Calculated properties

Within HSEsol, ordered W0.75Mo0.25Se2 (Pmm2) (+2% biaxial strain parallel to (010)) is found to have a calculated lowest direct band-gap energy E_dir of 1.634 eV.
Within r²SCAN0, Cs2 S4 Si1 (C2/m) is found to have a calculated lowest direct band-gap energy E_dir of 4.762 eV.
ordered Ga0.75Al0.25N (P3m1) was studied in DFT-PBEsol, where its calculated lowest direct band-gap energy E_dir equals 2.162 eV. When Ga0.75Al0.25N (alloy, P63mc) is measured, the band gap is 3.95 eV (film, 106 nm, 300 K, spectroscopic ellipsometry).
Within PBE0@PBE, ordered Sn0.5Ge0.5N (Ima2) is found to have a calculated lowest direct band-gap energy E_dir of 2.793 eV.
S5 Sb1 Ta1 (Pm) was studied in DFT-PBE, where its calculated lowest direct band-gap energy E_dir equals 0.423 eV.
Li5 O5 Ta1 (C2/m) (-0.8% uniaxial deformation along [100]) was studied in DFT-HSE06, where its calculated lowest direct band-gap energy E_dir equals 5.363 eV.
Within DFT-HSE06, antifluorite magnesium germanide (Fm-3m) (at a pressure of 2 GPa) is found to have a calculated lowest direct band-gap energy E_dir of 2.043 eV. In the lab, Mg2Ge (fluorite, Fm-3m) at ambient pressure shows a smallest direct gap of 1.6 eV (Γ15 to Γ1 transition, from optical spectra).
yttrium orthoaluminate (YAlO3) (R32) (at the lattice parameters of ScAlO3) was studied in PBE0, where its calculated lowest direct band-gap energy E_dir equals 7.465 eV.
Within DFT-PBE, SnWO5 (Pm) is found to have a calculated lowest direct band-gap energy E_dir of 1.200 eV.
Hf1 O6 Pb1 Sr1 Ti1 (F-43m) was studied in PBEsol+U, where its calculated lowest direct band-gap energy E_dir equals 2.768 eV.
LaYO3 (P3m1) (+2% uniaxial strain along [11-20]) was studied in DFT-PBE, where its calculated lowest direct band-gap energy E_dir equals 4.428 eV.
Within HSE06@PBE, Al1 In2 N3 (Cmc21) is found to have a calculated lowest direct band-gap energy E_dir of 1.449 eV.
Within WC, a freestanding sheet of ordered W0.5Mo0.5Te2 (under an in-plane biaxial strain of +1.2%) is found to have a calculated lowest direct band-gap energy E_dir of 0.970 eV.
α-Si3N4 (P31c) was studied in DFT (LDA), where its calculated lowest direct band-gap energy E_dir equals 4.650 eV. In the lab, it shows an optical gap of 5.6 eV (powder, diffuse reflectance edge).
Ca1 O6 Sr1 Ti1 Zr1 (F-43m) was studied in TPSS, where its calculated lowest direct band-gap energy E_dir equals 2.527 eV.
Within LAK, cadmium(II) oxide (CdO) (P42/mnm) is found to have a calculated lowest direct band-gap energy E_dir of 0.259 eV. In experiments on CdO (Fm-3m), the smallest direct gap is 2.28 eV (100 K, thermoreflectance).
Within HSE06@PBE, SrCaHf2O6 (P4/mmm) is found to have a calculated lowest direct band-gap energy E_dir of 5.640 eV.
Within HSE06@PBE, Zn2SeTe (R3m) (+2% uniaxial strain along [0001]) is found to have a calculated lowest direct band-gap energy E_dir of 1.281 eV. When unstrained ZnSe0.5Te0.5 (alloy, F-43m) is measured, the band gap is 2.3 eV.
Within GW (G₀W₀@PBE), NaCl-type magnesium selenide is found to have a calculated lowest direct band-gap energy E_dir of 3.675 eV. As measured, MgSe (zinc blende, F-43m) has a band gap of 4.05 eV (300 K).
As1 In3 P2 (I-4m2) (+1.6% biaxial strain parallel to (100)) was studied in DFT-r2SCAN, where its calculated lowest direct band-gap energy E_dir equals 0.440 eV.
Within mBJ, LiSbZr2O6 (P4/mmm) is found to have a calculated lowest direct band-gap energy E_dir of 3.123 eV.
Within GLLB-SC, As2 S1 Te2 (R3m) is found to have a calculated lowest direct band-gap energy E_dir of 0.459 eV.
Within GW (G₀W₀@PBEsol), CuPt-ordered In2PAs (R3m) (+2% biaxial strain in the (0001) plane) (remark: doubtful: the gap is so narrow that the bands may be crossed or inverted) is found to have a calculated lowest direct band-gap energy E_dir of 0.099 eV.
Within DFT (LDA), a freestanding sheet of Mo1 S2 Se2 W1 (under an in-plane biaxial strain of +1.5%) is found to have a calculated lowest direct band-gap energy E_dir of 1.366 eV.